{"compound": "ordered Sr₂Si₀.₅Ge₀.₅O₄", "space_group": "Cmmm, orthorhombic", "method": "MACE-MPA-0 (machine-learned potential)", "formation energy [eV per atom]": -2.76}
{"compound": "CdZn3S3Se", "space_group": "P3m1", "method": "DFT (PBEsol)", "formation energy [eV per atom]": -0.69}
{"compound": "CSe₂", "space_group": "Cmce, orthorhombic", "method": "rVV10", "formation energy [eV per atom]": 0.66}
{"compound": "Cr₈N", "space_group": "P4₂/mnm, tetragonal", "method": "DFT (r2SCAN)", "calculated E_g [eV]": 0.00}
{"compound": "La2TiNiO6", "space_group": "R-3", "method": "DFT (r2SCAN)", "volume per atom [A^3/atom]": 12.0}
{"compound": "Hf3NbO8", "space_group": "Cmmm", "method": "PBEsol+DMFT", "maximum dynamically screened moment of a d shell in the paramagnetic state [μ_B]": 0.935, "largest equal-time local magnetic moment of any d shell [μ_B]": 1.479}
{"compound": "USn", "space_group": "R3̄m, rhombohedral", "system": "+2.4% uniaxial strain along [0001], other dimensions held", "method": "PBEsol+SOC", "D(E) averaged from about 0.2 eV below to about 0.2 eV above E_F [states/eV per atom]": 2.367, "highest spin magnetic moment among all atomic sites [μ_B]": 1.682, "largest magnitude of the atomic orbital moment μ_L [μ_B]": 0.822}
{"compound": "CoNi2Cd", "space_group": "P4/mmm", "method": "DFT (PBEsol)", "remark": "without LO-TO splitting", "highest Γ-point phonon frequency [cm-1]": 267}
{"compound": "K₃NaAg₂SbBi", "space_group": "P1, triclinic", "method": "DFT (PBEsol)", "CBM effective mass [mₑ]": 0.32}
{"compound": "Mo₃Fe", "space_group": "Pm3̄n, cubic", "method": "hybrid DFT (HSE06)", "highest spin magnetic moment among all atomic sites [μ_B]": 3.172, "ν_VRH": 0.315, "polycrystalline longitudinal sound velocity [km s⁻¹]": 6.278, "speed of sound (shear waves, polycrystal) [km s⁻¹]": 3.260, "Debye temperature Θ_D from the average sound velocity [K]": 442.6}
{"compound": "Ba₂Al₂P₂O", "space_group": "I4/mmm, tetragonal", "method": "MACE-MPA-0 (machine-learned potential)", "compression modulus [GPa]": 44}
{"compound": "HfTe₅", "space_group": "Cmcm, orthorhombic", "system": "-3% uniaxial strain along [100]", "method": "r2SCAN+D3(BJ)", "remark": "doubtful", "b lattice parameter [Å]": 14.78, "first-shell Hf bond distance (max.) [Å]": 2.966, "observed": "HfTe5 (Cmcm): a = 3.971, b = 14.499, c = 13.729 Å (295 K, powder diffraction, on the paper's own axes)"}
{"compound": "AgHg₂GaTe₄", "space_group": "I4̄, tetragonal", "method": "r2SCANh", "calculated E_g [eV]": 0.52}
{"compound": "NbTiMoS₆", "space_group": "P3m1, trigonal", "system": "-2% biaxial strain in the (0001) plane", "method": "HSE06+D3(BJ)", "calculated E_g [eV]": 0.00}
{"compound": "KTlCdZrS₄", "space_group": "I222, orthorhombic", "method": "DFT (PBEsol)", "calculated direct gap E_g,dir [eV]": 2.353}
{"compound": "CdLi₄As₂", "space_group": "R3̄m, rhombohedral", "method": "DFT (PBEsol)", "volume per atom [A^3/atom]": 16.7}
{"compound": "Cs₂Rb₂KCuSb₂", "space_group": "R3̄m, rhombohedral", "method": "DFT (r2SCAN)", "formation energy [eV per atom]": -0.47}
{"compound": "C₁₂H₁₀As₂Te₂", "space_group": "P1, triclinic", "method": "rVV10", "remark": "doubtful: it relaxed to a cell whose proportions differ from the given one's by over 8%", "volume per atom [A^3/atom]": 13.4}
{"compound": "AlB₄As₃P₂", "space_group": "Fmm2, orthorhombic", "method": "r2SCAN+rVV10", "formation energy [eV per atom]": 0.22}
{"compound": "Pb5SnS5Se", "space_group": "Pm", "system": "+1% uniaxial strain along [100]", "method": "hybrid DFT (HSE06)", "volume per atom [A^3/atom]": 27.0}
{"compound": "C₃FBrTe₃", "space_group": "P2₁/c, monoclinic", "system": "at 4 GPa", "method": "rVV10", "calculated direct gap E_g,dir [eV]": 0.896}
{"compound": "χ-WCo₃", "system": "-1.2% biaxial strain in the (0001) plane", "method": "hybrid DFT (HSE06)", "remark": "doubtful", "strain energy per atom [meV atom⁻¹]": 6.569, "mean in-plane stress (negative in compression) [GPa]": -8.123}
{"compound": "NbB₂", "space_group": "R3̄m, rhombohedral", "method": "DFT (PBEsol)", "D(E) averaged from about 0.2 eV below to about 0.2 eV above E_F [states/eV per atom]": 0.124}
{"compound": "FeCoCd", "space_group": "P6₃/mmc, hexagonal", "method": "DFT (r2SCAN)", "D(E) averaged from about 0.2 eV below to about 0.2 eV above E_F [states/eV per atom]": 0.839, "spin polarization near E_F [%]": -58.87, "highest spin magnetic moment among all atomic sites [μ_B]": 3.048}
{"compound": "Ga₃SbN₂As₂", "space_group": "Pm, monoclinic", "method": "DFT (r2SCAN)", "D(E) averaged from about 0.2 eV below to about 0.2 eV above E_F [states/eV per atom]": 0.026}
{"compound": "pseudocubic Si₃P₄", "space_group": "P4̄3m, cubic", "method": "SCAN", "CBM effective mass [mₑ]": 0.41}
{"compound": "HfNbF₆", "space_group": "I4/mmm, tetragonal", "method": "DFT-LDA", "calculated E_g [eV]": 0.00}
{"compound": "Zn2HgS2Te", "space_group": "Imm2", "method": "MACE-MPA-0 (machine-learned potential)", "formation energy [eV per atom]": -0.49}
{"compound": "NbCoNi", "space_group": "Cmcm, orthorhombic", "method": "HISS", "volume per atom [A^3/atom]": 12.5}
{"compound": "Ti₃Pt", "space_group": "Pm3̄m, cubic", "method": "DFT-LDA", "formation energy [eV per atom]": -0.52}
{"compound": "CdZrSi₂O₇", "space_group": "C2, monoclinic", "system": "-4.5% uniaxial strain along [100]", "method": "DFT (r2SCAN)", "volume per atom [A^3/atom]": 12.2}
{"compound": "Cu₃CdSn₂O₆", "space_group": "P4mm, tetragonal", "method": "rev-vdW-DF2", "remark": "doubtful: a missing or small moment may come from starting with too little spin, or none", "calculated E_g [eV]": 0.00}